First-principles data

| crystal | space group | case | method | remark | result | observed |
|---|---|---|---|---|---|---|
| orthorhombic Zr2PbBaO6 | #65 | - | GW (G₀W₀@PBE) | - | calculated smallest direct gap 4.189 eV | - |
| CdI2-type magnesium iodide | #164 | - | PBE+D3 | doubtful | hole mass (harmonic mean over directions) 0.723 m_e | - |
| rhombohedral GaAlO3 | #161 | under biaxial strain of +2.4% in the (0001) plane | DFT (r2SCAN) | - | volume 9.3 Å³/atom | - |
| MnZn3 | Cmmm | - | PW91 | not the ground state | density of states within about 0.2 eV of the Fermi level 0.603 states/eV per atom; mean Fermi velocity 4.059 10⁵ m/s; spin polarisation near the Fermi level -41.95 %; largest spin moment on one atom 2.725 μB | MnZn3 (α): ordered moment = 2.5 μB (for Mn, neutron diffraction) |
| InScAl2O6 | Imm2 | - | DFT (PBEsol) | doubtful | hole mass (harmonic mean over directions) 1.371 m_e | - |
| trigonal SnGePb4 | #156 | under an applied pressure of 0.5 GPa | PBE+D3(BJ) | - | density of states within about 0.2 eV of the Fermi level 0.218 states/eV per atom | - |
| orthorhombic V2Ti2HfN5 | #71 | - | DFT (PBEsol) | - | volume 9.5 Å³/atom | - |
| cubic SnZrBa2O6 | #225 | - | HSE06@PBE | - | calculated smallest direct gap 6.118 eV | BaZr0.5Sn0.5O3 (alloy, Pm-3m): band gap = 4.2 eV (UV-vis diffuse reflectance at room temperature) |